Simulation summary

GGA-PBEsol gives Tl3AsS3 (R3m) (-1.6% biaxial strain in the (0001) plane) a computed minimum direct band gap of 0.702 eV.
MACE-MPA-0 (machine-learned potential) gives W6Mo3Cr3C7N5 (P1) (+1% biaxial strain in the (001) plane) a ΔE vs. the undeformed cell of 3.761 meV/atom and a mean biaxial stress (tension positive) of 6.028 GPa.
HSE06 predicts that Cr1 Mn3 Te8 (#166) has a total magnetic moment per atom of 1.0 μB/atom.
rSCAN predicts that Cu3 Ni2 (#164) has a N(E) within ~0.2 eV of EF of 1.027 states/eV per atom.
HSE06 predicts that rutile MnO2 (-0.75% (001) biaxial strain) has a computed Eg of 1.9 eV. Experiment gives unstrained MnO2 (P42/mnm) a band gap of 0.26 eV (powder).
rev-vdW-DF2 gives CFN (Imm2) a volume of 16 Å3/atom.
GGA-PBEsol gives Li4 O5 U1 (#87) (+2.25% biaxial (001) strain at constant perpendicular cell length) a lowest zone-centre optic mode frequency (negative when imaginary) of 123.3 cm-1, a mean high-frequency relative permittivity of 4.222, a static refractive index n(0) averaged over directions of 2.055 and a double refraction (ne − no) of 0.076.
LDA gives Al2 Bi1 Ir1 O8 (#65) (remark: doubtful: it includes the strain energy of another functional's geometry) an E_form of -2.0 eV per atom.
GGA-PBEsol predicts that AgAl7 (Fm-3m) has a N(E) within ~0.2 eV of EF of 0.305 states/eV per atom.
r²SCAN+SOC gives Ag4 Sb1 (#12) a volume of 19 Å3/atom.
GGA-PBEsol gives Mn2 Se1 Te1 (#8) a hole effective mass (harmonic mean over directions) of 0.893 m₀, a Voigt–Reuss–Hill shear modulus of 8.33 GPa, a VRH Young's modulus of 23.38 GPa, a largest local magnetic moment (spin contribution) of 4.045 μ_B, an isotropic Poisson ratio (VRH) of 0.404 and a vL (polycrystal) of 3.167 km s⁻¹.
GGA-PBEsol gives Ag2 Se1 Si1 Te2 (#36) a volume of 27 Å3/atom.
HSE06 gives Ag1 I6 In2 Y1 (#146) (lattice parameters set to KYIn2I6 values) a computed minimum direct band gap of 3.370 eV and a hole effective mass (harmonic mean over directions) of 1.131 m₀.
r²SCAN gives Ca2 In1 (#62) (+2% (001) biaxial strain) an a of 7.397 angstrom, a unit-cell edge length b of 5.477 angstrom, a c-axis length of 9.827 angstrom, a density of 3.253 g cm⁻³, an average nearest-neighbor distance of 3.264 angstrom and a distance from calcium to the closest atom in its first coordination shell of 3.210 angstrom. Experiment gives Ca2 In1 (Pnma) a = 7.275, b = 5.371, c = 9.99 Å (diffraction, on the paper's own axes).
GW (G0W0@PBE) gives HfZrO4 (P-4m2) (+2.4% biaxial strain in the (001) plane) a computed Eg of 5.3 eV.
rVV10 predicts that C8H18N2O4 (#12) has a conduction-band effective mass of 2.52 m₀.